Simulation summary

| Crystal | Space group | System | experimental value | Method | Remark | Result |
|---|---|---|---|---|---|---|
| V2W3Zr | Cmmm | - | - | LDA (VWN) | - | mean density of states in a window of roughly ±0.2 eV centred on E_F 0.902 states/eV per atom |
| palladium | Fm-3m | at 10 GPa | Pd (Fm-3m) at ambient pressure: plasma energy = 6.5 eV (crystalline, Drude range up to 0.16 eV, damping 0.16 eV, optical) | DFT (PBEsol) | - | mean density of states in a window of roughly ±0.2 eV centred on E_F 2.134 states/eV per atom; average Fermi velocity 2.974 10⁵ m/s; orientationally averaged unscreened plasma frequency 7.477 eV; ρ × λ (directional average) 4.073 10⁻¹⁶ Ω m² |
| C3Ta2Ti | I4/mmm | - | - | WC | - | mean density of states in a window of roughly ±0.2 eV centred on E_F 0.315 states/eV per atom |
| LaSb2SmTe2 | P4mm | - | - | DFT (PBE) | - | mean density of states in a window of roughly ±0.2 eV centred on E_F 1.295 states/eV per atom; spin polarisation in the vicinity of the Fermi level 81.90 %; maximum local spin moment 5.468 Bohr magnetons |
| ε-Ag3Sn | Pmmn | - | - | DFT (PBEsol) | doubtful: the k-mesh, or the interpolation on it, may be too coarse | mean density of states in a window of roughly ±0.2 eV centred on E_F 0.256 states/eV per atom |
| C2Li2Pt | P-3m1 | +0.5% uniaxial strain along [11-20] | - | RPBE | - | mean density of states in a window of roughly ±0.2 eV centred on E_F 0.017 states/eV per atom |
| AgAsClNi | R3m | at 10 GPa | - | PBE+rVV10L | - | mean density of states in a window of roughly ±0.2 eV centred on E_F 0.569 states/eV per atom; average Fermi velocity 3.169 10⁵ m/s |
| Fe2OTi4 | C2/m | +0.5% biaxial strain in the (001) plane | - | DFT (PBE) | doubtful | mean density of states in a window of roughly ±0.2 eV centred on E_F 0.937 states/eV per atom; E_strained − E_unstrained 0.455 meV atom⁻¹; direction-averaged in-plane stress σ_ip (positive for tension) 1.066 GPa |
| ZrW2N3 | I4/mmm | - | - | r2SCAN meta-GGA | - | mean density of states in a window of roughly ±0.2 eV centred on E_F 0.468 states/eV per atom |
| β-cobalt aluminide | - | -1% biaxial strain in the (001) plane | - | WC | - | mean density of states in a window of roughly ±0.2 eV centred on E_F 0.427 states/eV per atom; average Fermi velocity 2.864 10⁵ m/s |
| FeNi2O6Te | R3 | +2% biaxial strain in the (0001) plane | - | r2SCAN meta-GGA | not the ground state; doubtful | mean density of states in a window of roughly ±0.2 eV centred on E_F 0.091 states/eV per atom; spin polarisation in the vicinity of the Fermi level -70.31 %; maximum local spin moment 3.977 Bohr magnetons |
| Co6GaInN2 | P4/mmm | - | - | DFT (PBE) | - | mean density of states in a window of roughly ±0.2 eV centred on E_F 0.708 states/eV per atom; spin polarisation in the vicinity of the Fermi level -21.91 %; maximum local spin moment 0.785 Bohr magnetons |
| L12 Rh3Ta | - | - | - | DFT-LDA | - | mean density of states in a window of roughly ±0.2 eV centred on E_F 0.518 states/eV per atom; average Fermi velocity 5.454 10⁵ m/s |
| CdS2Sn | P4mm | - | - | DFT-LDA | doubtful | mean density of states in a window of roughly ±0.2 eV centred on E_F 0.151 states/eV per atom |
| CsCl-type RuSc | - | at 16 GPa | RuSc (B2, Pm-3m) at ambient pressure: melting point = 2473 K | DFT (PBEsol) | - | mean density of states in a window of roughly ±0.2 eV centred on E_F 0.771 states/eV per atom; average Fermi velocity 5.900 10⁵ m/s; melting point 2626 K |
| TmAg2In | Fm-3m | - | - | PBE+U | - | mean density of states in a window of roughly ±0.2 eV centred on E_F 2.341 states/eV per atom; average Fermi velocity 1.510 10⁵ m/s; spin polarisation in the vicinity of the Fermi level -80.88 %; maximum local spin moment 1.362 Bohr magnetons |
| CdZn9 | Amm2 | - | - | MS2 | doubtful: the k-mesh, or the interpolation on it, may be too coarse | mean density of states in a window of roughly ±0.2 eV centred on E_F 0.240 states/eV per atom |
| MoReS2Te2 | - | nanosheet, +1.2% uniaxial strain along a shortest lattice vector | - | DFT (PBEsol) | - | mean density of states in a window of roughly ±0.2 eV centred on E_F 0.528 states/eV per atom; E_strained − E_unstrained 1.303 meV atom⁻¹; 2D uniaxial stress σ (positive in tension) 1.076 N/m |
| FNNb | Cmmm | - | - | DFT (PBEsol) | - | mean density of states in a window of roughly ±0.2 eV centred on E_F 0.527 states/eV per atom |
| Ge9Sn | R3m | - | - | DFT (PBE) | doubtful | mean density of states in a window of roughly ±0.2 eV centred on E_F 0.039 states/eV per atom |
| Hf2N3Ti | P-3m1 | -3% biaxial strain in the (0001) plane | - | DFT (PBEsol) | - | mean density of states in a window of roughly ±0.2 eV centred on E_F 0.322 states/eV per atom; E_strained − E_unstrained 30.65 meV atom⁻¹; direction-averaged in-plane stress σ_ip (positive for tension) -15.70 GPa |
| HfN3Zr2 | P-3m1 | - | - | TPSS | - | mean density of states in a window of roughly ±0.2 eV centred on E_F 0.310 states/eV per atom |
| CGeSn2 | P6_3mc | +1% biaxial strain in the (0001) plane | - | optB86b-vdW | - | mean density of states in a window of roughly ±0.2 eV centred on E_F 0.197 states/eV per atom |
| Hf2AlC MAX phase | P63/mmc | - | - | DFT (PBEsol) | - | mean density of states in a window of roughly ±0.2 eV centred on E_F 0.290 states/eV per atom |
| theta-TaN | P-6m2 | - | - | PBEsol+SOC | - | mean density of states in a window of roughly ±0.2 eV centred on E_F 0.026 states/eV per atom |
| Re2W | Fmmm | - | - | LDA (VWN) | - | mean density of states in a window of roughly ±0.2 eV centred on E_F 0.915 states/eV per atom; average Fermi velocity 6.743 10⁵ m/s |
| Ag5CuSn2 | Pmm2 | -3% biaxial strain in the (100) plane | - | DFT (PBEsol) | doubtful | mean density of states in a window of roughly ±0.2 eV centred on E_F 0.241 states/eV per atom |
| CuInO2 | P4mm | at 4 GPa | - | revPBE | - | mean density of states in a window of roughly ±0.2 eV centred on E_F 0.298 states/eV per atom; average Fermi velocity 5.576 10⁵ m/s |
| Co2NiPtSi4 | Pm | +2% biaxial strain in the (010) plane, other dimensions held | - | DFT (PBEsol) | - | mean density of states in a window of roughly ±0.2 eV centred on E_F 0.337 states/eV per atom; E_strained − E_unstrained 12.81 meV atom⁻¹; direction-averaged in-plane stress σ_ip (positive for tension) 7.947 GPa |
| Ru2FeNi | C2/m | +1.2% biaxial strain in the (001) plane | - | DFT (PBEsol) | - | mean density of states in a window of roughly ±0.2 eV centred on E_F 1.205 states/eV per atom; average Fermi velocity 3.420 10⁵ m/s; spin polarisation in the vicinity of the Fermi level -7.44 %; maximum local spin moment 2.110 Bohr magnetons; E_strained − E_unstrained 4.291 meV atom⁻¹; direction-averaged in-plane stress σ_ip (positive for tension) 4.795 GPa |
| Fe3Mn2 | Fmmm | -1.2% uniaxial strain along [010] | - | DFT (PBEsol) | - | mean density of states in a window of roughly ±0.2 eV centred on E_F 1.315 states/eV per atom; spin polarisation in the vicinity of the Fermi level 45.74 %; maximum local spin moment 2.205 Bohr magnetons; E_strained − E_unstrained 1.143 meV atom⁻¹; uniaxial stress σ (positive in tension) -2.941 GPa |
| 3C-silver | - | - | shear modulus = 30.3 GPa (293 K, isotropic aggregate), Young's modulus = 82.7 GPa (fcc), C11 = 119 GPa (single crystal), C12 = 93.67 GPa (300 K, adiabatic) | revPBE | - | mean density of states in a window of roughly ±0.2 eV centred on E_F 0.280 states/eV per atom; average Fermi velocity 13.83 10⁵ m/s; modulus of rigidity (Hill average) 24.69 GPa; aggregate Young's modulus Y (VRH) 67.03 GPa; elastic modulus C11 96.23 GPa; elastic modulus C12 69.46 GPa |